Computed values

According to M06-SX, HfZrSi4C6 (No. 8) has a computed E_g of 1.3 eV.
According to r2SCAN+rVV10, ZnCrF6 (No. 148) has a largest local magnetic moment (spin contribution) of 1.730 μ_B.
According to DFT-r2SCAN, Sn2Ge3O8 (No. 12) has a formation enthalpy of -1.7 eV per atom.
At the PBE0 level, Na3Ba2SrAsSb2 (Amm2) shows a computed direct gap E_g,dir of 2.054 eV.
At the MACE-MPA-0 (machine-learned potential) level, Na2VS2F (No. 12) shows a volume of 17 Å3/atom.
According to HISS, CrCoF6 (R-3) has a largest local magnetic moment (spin contribution) of 2.724 μ_B.
According to PBEsol+U, Ti2AlO (No. 194) has a volume of 13 Å3/atom.
According to DFT-PBEsol, Bi3NbO7 (No. 20) ((010) in-plane biaxial strain of +0.8%) (remark: doubtful) has a directionally averaged hole effective mass (harmonic mean) of 1.284 m_e.
At the SCAN level, NiAuSb4 (No. 123) (remark: doubtful: it includes the strain energy of another functional's geometry) shows a formation enthalpy of 0.0 eV per atom.
According to DFT-r2SCAN, Zr2WRu3Si3 (No. 38) ((001) plane strained biaxially by +3%, remaining dimensions unchanged) has a mean nearest-neighbor separation of 2.564 Å, a d_min(Si–first shell) of 2.449 Å and a distance from Si to its farthest first-shell neighbor of 2.840 Å.
At the r2SCAN+D3(BJ) level, C2Cl4N3P (No. 63) shows a directionally averaged hole effective mass (harmonic mean) of 1.807 m_e.
According to DFT-HSE06, Y3Tl (No. 221) ((111) plane strained biaxially by +1.5%, remaining dimensions unchanged) (remark: without LO-TO splitting) has a highest-frequency Γ mode without LO–TO splitting of 163 cm^-1.
At the DFT-r2SCAN level, Ba2SrTi3O9 (No. 38) ((010) in-plane biaxial strain of -1.5%) shows an electron band mass of 0.68 m_e.
At the DFT-r2SCAN level, Au2Al (P63/mmc) shows a unit-cell parameter a of 4.514 Å, a lattice parameter c of 5.628 Å, a density of 14.07 g cm⁻³ and a mean nearest-neighbor separation of 2.676 Å.
At the DFT-r2SCAN level, K2Fe2AlGaH12 (No. 5) ((001) plane strained biaxially by +3%, remaining dimensions unchanged) shows a strain energy E_s of 5.656 meV atom⁻¹ and an average in-plane stress (σ_xx + σ_yy)/2 (tensile > 0) of 3.016 GPa.
At the GLLB-SC level, PbMg2Se2Te (No. 71) (under uniaxial strain of +0.75% in the [001] direction) shows a computed E_g of 1.7 eV.
According to r2SCAN+D4, AgAlSe2 (No. 72) (remark: doubtful: it includes the strain energy of another functional's geometry) has a formation enthalpy of -0.7 eV per atom.
At the PBEsol0 level, BeCd3S4 (I-42m) shows a computed E_g of 3.2 eV.
According to PET-OMAD-S (machine-learned potential), In6NSb5 (No. 25) has a volume of 31 Å3/atom.
At the DFT-r2SCAN level, HfZr2N (No. 71) ((001) in-plane biaxial strain of -0.75%) shows a distance from Zr to its farthest first-shell neighbor of 2.267 Å and a strain along the (001) plane normal of 0.471 %.
At the PBEsol+DMFT level, SrRuN3 (No. 63) shows a largest long-lived d-shell local moment in the paramagnetic state of 0.049 μ_B, a maximum instantaneous local moment of a d shell of 1.578 μ_B and a quasiparticle mass enhancement factor m*/m_b of 1.075.
According to DFT-HSE06, Ga5AsSb4 (No. 82) has a volume of 28 Å3/atom.
At the AK13 level, B-Ta2O5 (C2/c) (-4.5% uniaxial strain along [100], other dimensions held) shows a computed direct gap E_g,dir of 4.148 eV. Measurements on unstrained Ta2O5 (Amm2) find a band gap of 4.0 eV (powder, diffuse reflectance).
According to DFT-r2SCAN, MgZnO2 (No. 8) ((001) in-plane biaxial strain of +0.8%) has a strain energy E_s of 0.876 meV atom⁻¹ and an average in-plane stress (σ_xx + σ_yy)/2 (tensile > 0) of 1.548 GPa.
At the DFT-PBEsol level, La2LuNiAl3Ge2 (Amm2) (+3% uniaxial strain along [010]) shows a volume of 20 Å3/atom.
According to PET-MAD-S 1.6 (machine-learned potential), GaY2N3 (No. 38) has a lowest optical-branch frequency at the BZ center (negative for an imaginary mode) of -261.0 cm^-1.
According to HSE03, SbOBr (No. 129) has a computed direct gap E_g,dir of 2.901 eV and a median optical transition energy of 6.000 eV.
At the SevenNet-l3i5 (machine-learned potential) level, CuRhF6 (No. 147) shows an isotropic shear modulus μ (Hill approximation) of 22.97 GPa, a Hill-averaged Young's modulus of 53.50 GPa, an ω_max(Γ) of the simulation cell of 517.8 cm^-1, a total-energy difference E − E(ordered R-3) of 46.43 meV atom⁻¹, an isotropic Poisson ratio (VRH) of 0.165 and a polycrystalline longitudinal elastic wave velocity v_l of 3.511 km/s.
According to DFT-PBEsol, Pt5NiCu4 (No. 123) has a unit-cell parameter a of 2.720 Å, a lattice parameter c of 17.83 Å, a density of 16.22 g cm⁻³ and a mean nearest-neighbor separation of 2.615 Å.
According to DFT (LDA), Sr2Ca2Sb2Se (No. 139) has a computed E_g of 0.7 eV.
According to DFT-HSE06, GeSnC (No. 119) (remark: doubtful: it includes the strain energy of another functional's geometry) has a formation enthalpy of 0.7 eV per atom.
At the mBEEF level, SrCaIr3Rh (No. 166) (R-3m ordered phase, 75% dissimilar pairs) shows a mean density of states in a window of roughly ±0.4 eV centred on E_F of 0.977 states/eV per atom.